Simulation summary

optB88-vdW gives monoclinic B₆N₃As₂Sb (Cm) (remark: doubtful: it includes the strain energy of another functional's geometry) a heat of formation of -0.01 eV atom⁻¹.

PBEsol gives Cs2Rb2KCuSb2 (R-3m) (remark: doubtful) a one-third of the trace of the high-frequency dielectric tensor of 7.057 and an orientationally averaged refractive index in the long-wavelength limit of 2.656.

PET-OMat-S (machine-learned potential) gives hexagonal SnFe₃ (P6₃/mmc) (uniaxial strain ∥ [11̄00]: -0.5%) a volume per atom of 13.9 Å³ per atom. In the lab, unstrained SnFe3 (P63/mmc) shows a volume of 13.98 Å³/atom (diffraction).

r2SCAN gives hexagonal Sn₃Rh₂RuU₃ (P6̄) (+1% isotropic strain within the (0001) plane) (remark: doubtful) a volume per atom of 21.4 Å³ per atom.

MACE-MPA-0 (machine-learned potential) predicts that tetragonal PtZrGe₂ (P4/nmm) has a Voigt–Reuss–Hill shear modulus of 74.22 GPa, a VRH-averaged elastic modulus E of 188.7 GPa, an elastic constant C11 of 230.2 GPa, an elastic constant C12 of 123.6 GPa, an elastic constant C13 of 95.20 GPa and an elastic constant C33 of 171.4 GPa.

HSE06 predicts that orthorhombic PdEr₂BaO₅ (Immm) has a computed energy gap of 0.00 eV.

HSE06+D3 predicts that monoclinic NbOBrI₂ (C2/m) has a unit cell dimension a of 14.60 Å, a unit-cell edge length b of 3.830 Å, a cell parameter along the c axis of 12.47 Å, a theoretical density of 4.809 g cm⁻³, an average nearest-neighbor distance of 2.363 Å and a lattice angle β of the conventional cell of 118.7 deg.

PBEsol gives monoclinic ordered Sn₀.₅Ge₀.₅ (C2/m) a density of states within about 0.2 eV of the Fermi energy of 0.039 states/eV per atom.

MACE-MPA-0 (machine-learned potential) predicts that tetragonal InPt₆Co (P4/mmm) (+0.5% isotropic strain within the (001) plane) (remark: not the ground state) has an energy relative to the unstrained structure of 0.500 meV per atom and an average in-plane stress (σxx + σyy)/2 (tensile > 0) of 1.010 GPa.

MACE-MPA-0 (machine-learned potential) gives rhombohedral MnPbIn₂Cl₆ (R3̄) (remark: without LO-TO splitting) a highest optical phonon frequency at Γ of 237 cm^-1.

WC predicts that monoclinic TaInO₄ (C2) has a computed energy gap of 3.35 eV.

HISS predicts that rhombohedral COSe (R3m) (1 GPa) (remark: doubtful) has a CBM effective mass of 1.20 m_0.

r2SCAN gives rhombohedral ordered Mg₀.₇₅Zn₀.₂₅Se₀.₅Te₀.₅ (R3m) a harmonic mean of the directional hole effective masses of 0.399 m_0.

PBEsol+SOC predicts that trigonal CrLiCs₂H₆ (P3̄m1) has a maximum local spin moment of 2.856 μ_B and a largest magnitude of the atomic orbital moment μL of 0.023 μ_B.

AM05+U predicts that cubic VPbO₃ has a volume per atom of 11.7 Å³ per atom. Measurements on VPbO3 (P4mm) find a volume of 13.45 Å³/atom (90 K, diffraction).

PET-OMat-S (machine-learned potential) gives tetragonal Bi₈NiZnRh₂ (I4/mmm) (remark: without LO-TO splitting) a highest optical phonon frequency at Γ of 124 cm^-1.

r2SCAN predicts that monoclinic ordered Ta₂.₅Nb₀.₅S₄ (Pm) (1.5 GPa) has a density of states within about 0.4 eV of the Fermi energy of 0.373 states/eV per atom.

vdW-DF-cx gives trigonal Bi₄Cd₅Sr (P3̄m1) a density of states within about 0.2 eV of the Fermi energy of 0.272 states/eV per atom.

r2SCAN predicts that RuSb (Pnma) has a volume per atom of 18.5 Å³ per atom. In the lab, it shows a volume of 18.15 Å³/atom (diffraction).

HISS gives hexagonal GaNi₂Eu (P6₃/mmc) (remark: without LO-TO splitting) a highest optical phonon frequency at Γ of 254 cm^-1.

LDA predicts that tetragonal CoWZrSi₂ (I4̄m2) (+3% isotropic strain within the (001) plane) has a net spin moment of 0.13 μB per atom.

OFR2 predicts that B2 RuAl (Pm-3m) (+1.5% shear strain between [001] and [110]) has a density of states within about 0.2 eV of the Fermi energy of 0.775 states/eV per atom, an average electron speed at the Fermi level of 5.655 10⁵ m/s, an energy relative to the unstrained structure of 1.264 meV per atom and a shearing stress (τ) of 2.067 GPa.

MACE-MPA-0 (machine-learned potential) predicts that Ca2Cd4Zn3Ga (P-4m2) has a heat of formation of -0.20 eV atom⁻¹.

r2SCAN+rVV10 gives rhombohedral MoNbS₄ (R3m) (1.5 GPa) a unit cell dimension a of 3.244 Å, a cell parameter along the c axis of 35.64 Å, a theoretical density of 4.864 g cm⁻³ and an average nearest-neighbor distance of 2.433 Å.